First-principles data

When μ-Co₆Ta₇ is calculated with DFT (r2SCAN), the magnetisation is 0.065 T and the spin polarisation at Fermi level is -10 %. When magnesium gallium sulfide in P4̄2m is calculated with DFT (r2SCAN), the volume is 22 Å³/atom. As measured, MgGa2S4 (C2/c) has a volume of 20.81 Å³/atom (diffraction). When GePdRh in Pnma is calculated with DFT (r2SCAN) (remark: metallic, and in good metals electrons carry most of the heat), the bulk over shear modulus is 3.79, the longitudinal sound speed is 4.76 km/s, the transverse sound speed is 2.10 km/s, the mean sound speed is 2.37 km/s, the Debye temperature is 289 K and the minimum lattice thermal conductivity is 0.83 W/(m K). We ran DFT (r2SCAN) on CP₂Ru₂Y₂ in C2/m and found that its plasma frequency is 3.48 eV, its rms Fermi velocity is 3.72 ×10⁵ m/s, its resistivity times mean free path is 16.6 ×10⁻¹⁶ Ω m², its lowest plasma frequency is 2.64 eV, its highest plasma frequency is 4.08 eV and its resistivity times mean free path along best axis is 12.7 ×10⁻¹⁶ Ω m². When Br₈Li₂PaSr in P1̄ is calculated with r2SCAN+rVV10, the electron mass (at 5° from c) is 3.7 m_e and the electron mass (at 15° from b) is 43 m_e. We ran DFT (r2SCAN) on V4RuIr3 in Pmc21 and found that its calculated band gap is 0.0 eV. We ran DFT (r2SCAN) on LaNi2GeAs in P4/nmm and found that its mean interband ε2 from 800 to 2500 nm is 24. When Sb₂ScY₂ in P4/mbm is calculated with r2SCAN+rVV10, the mean Bader basin volume (Y) is 17.9 Å³, the mean Bader basin volume (Sc) is 20.3 Å³ and the mean Bader basin volume (Sb) is 38.1 Å³. When IrS₄Sn in C2/m is calculated with hybrid DFT (HSE06), the sizes of the largest moments within atomic spheres (Ir) is 0.23 μB and the sizes of the largest moments within atomic spheres (S) is 0.11 μB. When CeMgO₈Pa₂ in I4̄m2 is calculated with hybrid DFT (HSE06), the calculated band gap is 3.7 eV. We ran DFT (r2SCAN) on InPd₂RuSc₄ in R3̄m and found that its reflectance (450 nm) is 45 %, its reflectance (550 nm) is 42 %, its reflectance (633 nm) is 40 % and its reflectance (650 nm) is 40 %. We ran r2SCAN with spin–orbit coupling on Ba2RhPt4Sb3 in P-4m2 and found that its magnetic anisotropy constant is -0.75 MJ/m³, its magnetic anisotropy energy is -1.1 meV per magnetic atom and its spin magnetisation is 0.06 T.